With DFT-r2SCAN, we obtain for TaLaN2Se (space group P4mm, tetragonal) a V/N of 19 Å^3/atom. With r2SCAN+rVV10, we obtain for half-Heusler IrTiSb a V/N of 19 Å^3/atom. Calculations on Sn3Tl2Sr (space group Cmmm, orthorhombic) with DFT-r2SCAN yield a V/N of 30 Å^3/atom. With r2SCAN+rVV10, we obtain for AgTeI (space group P41) a V/N of 34 Å^3/atom. As measured, Rh3Sc (Pm-3m) has a volume of 14.81 Å³/atom (diffraction). With DFT-r2SCAN, we obtain for Rh3Sc (space group Pm-3m, cubic) a V/N of 15 Å^3/atom. Calculations on LiNa2SbSe3 (space group P213, cubic) with DFT-r2SCAN yield a V/N of 25 Å^3/atom. With DFT-PBEsol, we obtain for Li2RhSn (space group F-43m) a V/N of 15 Å^3/atom. With DFT-PBEsol, we obtain for InMgLi (space group P63/mmc, hexagonal) a V/N of 20 Å^3/atom. Calculations on Sr2H3I (space group P-3m1, trigonal) with DFT-r2SCAN yield a V/N of 20 Å^3/atom. With DFT-r2SCAN, we obtain for Bi5Ni2Hf2 (space group R3m, rhombohedral) a V/N of 27 Å^3/atom. Experimentally, NbNaCl6 (P21/c) has a volume of 26.04 Å³/atom (diffraction). Calculations on NbNaCl6 (space group R3, rhombohedral) with r2SCAN+rVV10 yield a V/N of 26 Å^3/atom. Calculations on BaPt2Ge2 (space group P4/nmm) with r2SCAN+rVV10 yield a V/N of 21 Å^3/atom.